We ran SCAN on ordered Hf<sub>0.25</sub>Ti<sub>0.75</sub>O<sub>2</sub> in C222, #21 (+0.75% strain applied along the [100] axis) and found that its computed energy band gap is 2.64 eV. We ran r2SCAN on SnMgO2 in Imma (+3% biaxial strain in the (001) plane, other dimensions held) and found that its computed energy band gap is 2.08 eV. We ran revPBE on ordered AlSb<sub>0.75</sub>As<sub>0.25</sub> in P-43m, #215 and found that its computed energy band gap is 0.86 eV. We ran revPBE+D3(BJ) on GaAlN2 in P3m1 and found that its computed energy band gap is 2.78 eV. We ran GW (G₀W₀@PBE) on ordered W<sub>0.5</sub>Mo<sub>0.5</sub>Se<sub>2</sub> in P-6m2, #187 (+1.2% (0001) biaxial strain) and found that its computed energy band gap is 1.16 eV. In the lab, W0.5Mo0.5Se2 (monolayer, P63/mmc) shows an optical gap of 1.57 eV (monolayer, 300 K, photoluminescence). We ran vdW-DF-cx on Pt1 Si2 Zr1 in Pmn2<sub>1</sub>, #31 (+2.4% (010) biaxial strain) and found that its computed energy band gap is 0.00 eV. When ordered W<sub>0.25</sub>Mo<sub>0.75</sub>S<sub>2</sub> in P-6m2, #187 (-1% (0001) biaxial strain) is calculated with HSE06@PBE, the computed energy band gap is 1.29 eV. When YNbO4 in P21 (-1.6% biaxial strain in the (100) plane) is calculated with HSE06@PBE, the computed energy band gap is 4.46 eV. As measured, unstrained YNbO4 (monoclinic fergusonite, C2/c) has a band gap of 4.56 eV (powder, 300 K, diffuse reflectance). We ran HSE06@PBE on alpha-cristobalite SiO2 in P41212 (+2% uniaxial strain along [110], other dimensions held) and found that its computed energy band gap is 7.27 eV. Experiment gives unstrained SiO2 (phase not stated) a band gap of 9.1 eV (298 K). We ran GFN1-xTB (tight binding) on 3R-WS2 in R3m (-1% biaxial strain in the (10-10) plane) and found that its computed energy band gap is 1.76 eV. In the lab, unstrained WS2 (3R, R3m) shows an optical gap of 2.07 eV. We ran PBE0@PBE on B1 Ga2 In1 N4 in P3m1, #156 (at 8 GPa) and found that its computed energy band gap is 2.85 eV. We ran HSE06@PBE on Ga2PSb in P-4m2 (P-4m2 order with 50% unlike pairs) and found that its computed energy band gap is 0.80 eV. We ran HSE06@PBE on YAlO<sub>3</sub> (yttrium monoaluminate) in R-3c, #167 and found that its computed energy band gap is 6.97 eV. When Ca1 Ga1 Pt1 in Pnma, #62 (+1% strain applied along the [100] axis) is calculated with r2SCAN, the computed energy band gap is 0.00 eV. We ran HSEsol on GaP (gallium monophosphide) and found that its computed energy band gap is 2.18 eV. Measurements on GaP (F-43m) find a band gap of 2.24 eV (300 K). When Bi2 Ca1 O6 Sn1 in R-3, #148 (+1.5% (0001) biaxial strain) is calculated with AM05, the computed energy band gap is 2.93 eV.